formula, symmetry, case, functional, remark, result, measured
Cs2KInCl6, Fm-3m, "Hg substituting for In, 1 in 4", HSE06 hybrid DFT, -, calculated widest gap near the Fermi level 4.016 eV; calculated gap between filled and empty levels 0.000 eV; net spin moment of the cell 1 μB; largest spin moment on one atom 0.135 μB, -
LaY5Ta2O14, C2/m, widely separated impurity pair, GGA-PBEsol, -, calculated widest gap near the Fermi level 3.617 eV; calculated gap between filled and empty levels 3.617 eV, -
ZrGe2N4, Cc, "In_Zr, 16.7% In doping", r2SCAN0, -, calculated widest gap near the Fermi level 2.826 eV; calculated gap between filled and empty levels 2.826 eV; net spin moment of the cell 1 μB; largest spin moment on one atom 0.640 μB, -
In5P2As2Sb, Cm, "neutral H_i, 30-atom simulation cell", HSE06 hybrid DFT, -, calculated widest gap near the Fermi level 0.423 eV; calculated gap between filled and empty levels 0.000 eV, -
CdSn5O6, P1, "Sb_Sn (site 3 of 5), substituted fraction x = 1/15", rVV10, doubtful: the cell may not be fully relaxed, calculated widest gap near the Fermi level 0.279 eV, -
ZnTe, P6_422, "Sc_Zn, substituted fraction x = 1/12", DFT-LDA, -, calculated widest gap near the Fermi level 0.486 eV; calculated gap between filled and empty levels 0.000 eV, "undoped ZnTe (phase not stated): band gap 2.26 eV (300 K, direct; zincblende and wurtzite not distinguished)"
NaLiH2S2, C2, "neutral S vacancy, 24-atom cell", HISS, -, calculated widest gap near the Fermi level 5.063 eV; calculated gap between filled and empty levels 5.063 eV, -
ordered Ge0.7Si0.3, Cm, -, HSE06 hybrid DFT, -, calculated widest gap near the Fermi level 1.002 eV; calculated gap between filled and empty levels 1.002 eV, -
K2BaMnV2O8, P-3m1, "neutral Va_O (2-fold site), 28-atom simulation cell", HSE06 hybrid DFT, -, calculated widest gap near the Fermi level 1.883 eV; calculated gap between filled and empty levels 1.883 eV; net spin moment of the cell 10 μB; largest spin moment on one atom 4.188 μB, -
Ca6SnO8, Fm-3m, "S substituting for O (6-fold site), 1 in 16", sX-LDA, -, calculated widest gap near the Fermi level 3.939 eV; calculated gap between filled and empty levels 3.939 eV, -
Pb7SSe4Te2, C2/m, "neutral V_Te, 42-atom simulation cell", HSE06 hybrid DFT, -, calculated widest gap near the Fermi level 0.547 eV; calculated gap between filled and empty levels 0.547 eV, -
MgCd5Se2Te4, P3m1, "neutral V_Cd (site 5 of 5), 36-atom simulation cell", HSE06 hybrid DFT, "doubtful: the moment doesn't fit the electron count, so bands are partly filled on this k-mesh", calculated widest gap near the Fermi level 1.374 eV; calculated gap between filled and empty levels 0.000 eV; net spin moment of the cell 0.990 μB; largest spin moment on one atom 0.423 μB, -
scheelite-type CaMoO4, -, -, B1WC, -, calculated widest gap near the Fermi level 4.772 eV; calculated gap between filled and empty levels 4.772 eV, "band gap 3.79 eV (tetragonal scheelite, powder, UV-vis diffuse reflectance)"
FeTi2O5, P-1, "F substituting for O (next to 2 Fe and 2 Ti), 1 in 20", CAM-B3LYP, doubtful, calculated widest gap near the Fermi level 3.819 eV, -
SrCuInS3, Cmcm, -, r2SCAN meta-GGA, -, calculated widest gap near the Fermi level 0.844 eV; calculated gap between filled and empty levels 0.844 eV, -
La2ZrO5, Cmcm, "neutral O vacancy (next to 3 La and 1 Zr), 32-atom cell", AM05, -, calculated widest gap near the Fermi level 2.940 eV; calculated gap between filled and empty levels 0.846 eV, -
Cd2Zn2S3Se, R3m, "neutral S vacancy (next to 4 Cd), 32-atom cell", HISS, -, calculated widest gap near the Fermi level 2.293 eV; calculated gap between filled and empty levels 2.293 eV, -
In7Te10, R32, "Pb substituting for Te (site 4 of 5), 1 in 20", HSE06 hybrid DFT, -, calculated widest gap near the Fermi level 1.442 eV; calculated gap between filled and empty levels 1.442 eV, -
La2Pd2O5, P42/m, -, HSE06 hybrid DFT, -, calculated widest gap near the Fermi level 2.898 eV; calculated gap between filled and empty levels 2.898 eV, -
ramsdellite TiO2, -, "Li_Ti, substituted fraction x = 1/8", GGA-PBEsol, doubtful, calculated widest gap near the Fermi level 1.397 eV, "undoped TiO2 (anatase, I41/amd): band gap 3.2 eV"
delafossite YCuO2, R-3m, -, DFT-LDA, -, calculated widest gap near the Fermi level 2.622 eV; calculated gap between filled and empty levels 2.622 eV, YCuO2 (phase not stated): optical gap 3.5 eV
Se2S, P2_1, -, GW (G₀W₀@r2SCAN), -, calculated widest gap near the Fermi level 2.513 eV; calculated gap between filled and empty levels 2.513 eV, -
wurtzite BeO, P63mc, "P substituting for O, 1 in 36", r2SCAN meta-GGA, -, calculated widest gap near the Fermi level 5.008 eV; calculated gap between filled and empty levels 0.000 eV, "undoped BeO (wurtzite, P63mc): band gap 10.5 eV (approximate value)"
Ba4O3, P-43m, "P_O, substituted fraction x = 1/12", HSE06 hybrid DFT, -, calculated widest gap near the Fermi level 0.364 eV; calculated gap between filled and empty levels 0.000 eV, -
ordered In0.75Ga0.25S, Pm, "neutral V_S (site 4 of 4), 32-atom simulation cell", DFT-LDA, -, calculated widest gap near the Fermi level 0.431 eV; calculated gap between filled and empty levels 0.431 eV, -
RbKSc2S4, P-6m2, "neutral V_S (site 2 of 2), 32-atom simulation cell", HSE06 hybrid DFT, doubtful: the result may owe much to the strain of another method's geometry, calculated widest gap near the Fermi level 2.488 eV, -
Hf2ZrS4Se2, P3m1, "Br_Se (next to 3 Hf), substituted fraction x = 1/8", r2SCAN+rVV10, doubtful, calculated widest gap near the Fermi level 0.604 eV, -
InGa2P3, Pmn2_1, -, GAM, -, calculated widest gap near the Fermi level 1.485 eV; calculated gap between filled and empty levels 1.485 eV, -
Ge8SSe5Te2, Pm, -, BEEF-vdW, -, calculated widest gap near the Fermi level 1.054 eV; calculated gap between filled and empty levels 1.054 eV, -
Y2ScGaN4, C2/m, "neutral Sc_Ga, 32-atom simulation cell", DD-r2SCANH, -, calculated widest gap near the Fermi level 1.577 eV; calculated gap between filled and empty levels 1.577 eV, -
MgCd4HgS6, Cm, "neutral S vacancy (site 4 of 6), 36-atom cell", HSE06 hybrid DFT, -, calculated widest gap near the Fermi level 2.486 eV; calculated gap between filled and empty levels 2.486 eV, -
LiScTi2O6, Pmc2_1, "neutral V_Li, 40-atom simulation cell", DD-r2SCANH, doubtful, calculated widest gap near the Fermi level 2.521 eV, -